{"compound": "RbNa2Au3BiAs", "space_group": "R3m, #160", "method": "HSE06 hybrid DFT", "V/N [Å^3/atom]": 27.0}
{"compound": "CsLaCdTe3", "space_group": "Cmcm, #63", "system": "+1.5% uniaxial strain along [100]", "method": "HSE06 hybrid DFT", "V/N [Å^3/atom]": 41.5, "expt.": "unstrained CsLaCdTe3 (Cmcm): volume = 39.28 Å³/atom (293 K, diffraction)"}